DFT results

Task: estimate the r2SCAN+U shifted to the HSE06 gap result for potassium sodium cobalt fluoride (K3Na3CoF8) (space group R-3m).
Answer: E_onset (direct absorption, α = 1/μm) 7.28 eV, calculated offset of the absorption onset above the band gap 2.26 eV, E_onset (direct absorption, α = 10/μm) 8.01 eV, direct absorption coefficient at 589 nm 0.00 per μm and theoretical maximum power conversion efficiency of a 0.5 μm thick solar cell from direct absorption 0.0 %

Task: estimate the r2SCAN+rVV10 result for cesium ytterbium gallium telluride (CsYbGaTe3) (space group Cmcm).
Answer: minimum gallium–tellurium bond distance d_min 2.62 angstrom, minimum ytterbium–tellurium bond distance d_min 3.09 angstrom and minimum cesium–tellurium bond distance d_min 3.85 angstrom

Task: estimate the DFT (r2SCAN) result for the Y-Mg-Rh compound YMg4Rh5 (space group P4/mmm).
Answer: reflectance at a wavelength of 450 nm 48 %, reflectance at a wavelength of 550 nm 55 %, reflectance at a wavelength of 633 nm 59 % and reflectance at a wavelength of 650 nm 60 %

Task: estimate the r2SCAN+rVV10 result for TaNb5Te12 (space group C2/m).
Answer: net spin magnetic moment including spin–orbit interaction 0.17 μB per formula unit

Q: What does DFT (r2SCAN) give for the Y-Ni-Ru compound Y4Ni2Ru (space group C2/m)?
A: The mean Bader atomic volume of yttrium is 17.8 Å^3, the mean Bader atomic volume of nickel is 26.5 Å^3 and the mean Bader atomic volume of ruthenium is 32.4 Å^3.

Task: estimate the r2SCAN+rVV10 result for niobium molybdenum telluride (NbMoTe4) (space group C2/m).
Answer: niobium 4d occupation number per atom 4.3, occupied Nb 4d band center relative to the Fermi level -2.70 eV, molybdenum 4d occupation number per atom 5.3, occupied Mo 4d band center relative to the Fermi level -2.56 eV, tellurium 5s occupation number per atom 1.8 and occupied Te 5s band center relative to the Fermi level -11.50 eV

Q: What does DFT (r2SCAN) give for ruthenium indium antimonide (Ru4InSb12) (space group Im-3)?
A: The real dielectric function ε1(633 nm) is 19 and the ε2 at 633 nm is 17.

Task: estimate the DFT (r2SCAN) result for the Rh-Zn compound Rh3Zn (space group Cmmm).
Answer: N(EF) 0.84 per eV per atom

Q: What does DFT (r2SCAN) give for AgZn2GaAl (space group P21/m)?
A: The maximum ρλ over the transport axes is 15.3 ×10⁻¹⁶ Ω m².

Q: What does DFT (r2SCAN) give for the V-Cr-Rh compound V2CrRh5 (space group Pbam)?
A: The average volume per atom is 13.5 Å3/atom.

Q: What does DFT (r2SCAN) give for PaSiO4 (space group I41/amd)?
A: The calculated VBM–CBM gap is 0.52 eV.

Task: estimate the DFT (r2SCAN) result for the Ba-Cu-Au-Al compound Ba2CuAu3Al4 (space group P-4m2).
Answer: mean Bader atomic volume of barium 25.2 Å^3, mean Bader atomic volume of copper 21.6 Å^3, mean Bader atomic volume of gold 34.2 Å^3 and mean Bader atomic volume of aluminum 12.0 Å^3

Q: What does DFT (r2SCAN) give for the Ba-Ag-In compound Ba3Ag4In4 (space group C2/m)?
A: The unscreened Drude plasma energy is 3.42 eV, the lowest bare plasma energy over all polarisations is 2.52 eV, the energy of the lowest plasmon mode is 8.92 eV, the LSPR quality factor −ε′/ε″ (λ = 633 nm) is 0.82, the total solar absorptance of an opaque surface is 39 % and the luminous transmittance of a 10 nm thick film is 46 %.

Task: estimate the r2SCAN + SOC result for PtTeCl2 (space group P21/m).
Answer: spin splitting of the valence band 0.00 meV, spin-splitting coefficient αVB 0.00 eV Å, spin splitting of the conduction band 0.00 meV and k-linear conduction-band spin-splitting coefficient 0.00 eV Å

Task: estimate the DFT (r2SCAN) result for Cm3NbO7 (space group Cmcm).
Answer: E(VB) − E(VB−1) in the spin channel of the valence-band maximum 0.00 eV

Task: estimate the DFT (r2SCAN) result for calcium zinc fluoride (CaZnF4) (space group I4_1/amd).
Answer: average volume per atom 14.6 Å3/atom
In the lab, CaZnF4 (I41/a) shows a volume of 13.00 Å³/atom (diffraction).

Task: estimate the DFT (r2SCAN) result for RhPd4 (space group R-3m).
Answer: calculated VBM–CBM gap 0.00 eV

Task: estimate the r2SCAN+rVV10 result for CuPd3O8 (space group C2/m).
Answer: EFG tensor eigenvalue Vzz for Cu -8.37 ×10²¹ V/m², quadrupole asymmetry parameter for copper 0.14, magnitude of CQ(Cu) 44.5 MHz and position of the highest-frequency peak in the copper NQR spectrum 22.3 MHz

Q: What does DFT (r2SCAN) give for YMg6Zn2 (space group P4/mmm)?
A: The ε2^inter(0.5 eV) is 68, the ε2^inter(0.75 eV) is 45, the ε2^inter(1 eV) is 32, the ε2^inter(1.25 eV) is 37, the ε2^inter(1.5 eV) is 29 and the ε2^inter(2 eV) is 22.

Q: What does DFT (r2SCAN) give for titanium molybdenum telluride (Ti4MoTe4) (space group I4/m)?
A: The Ti 3d partial density of states at the Fermi level per eV per Ti atom is 0.41, the Mo 4d partial density of states at the Fermi level per eV per Mo atom is 0.084, the Te 5s partial density of states at the Fermi level per eV per Te atom is 0.001 and the Te 5p partial density of states at the Fermi level per eV per Te atom is 0.054.

Task: estimate the r2SCAN+U result for bismuth iron oxide (BiFeO3) (space group R-3c).
Answer: average Bi Bader charge 1.96 e, average Fe Bader charge 1.91 e and average O Bader charge -1.29 e

Q: What does DFT (r2SCAN) give for lanthanum nickel silver antimonide (La2Ni4AgSb3) (space group P-4m2)?
A: The minimum nickel–antimony bond distance d_min is 2.49 angstrom, the minimum nickel–silver bond distance d_min is 2.54 angstrom and the minimum lanthanum–nickel bond distance d_min is 3.28 angstrom.

Task: estimate the DFT (r2SCAN) result for zirconium vanadium sulfide (Zr2VS4) (space group C2/m).
Answer: E_form -1.68 eV per atom

Q: What does DFT (r2SCAN) give for cobalt copper phosphide (Co6CuP4) (space group P-6m2)?
A: The mean Bader atomic volume of cobalt is 9.6 Å^3, the mean Bader atomic volume of copper is 10.9 Å^3 and the mean Bader atomic volume of phosphorus is 12.7 Å^3.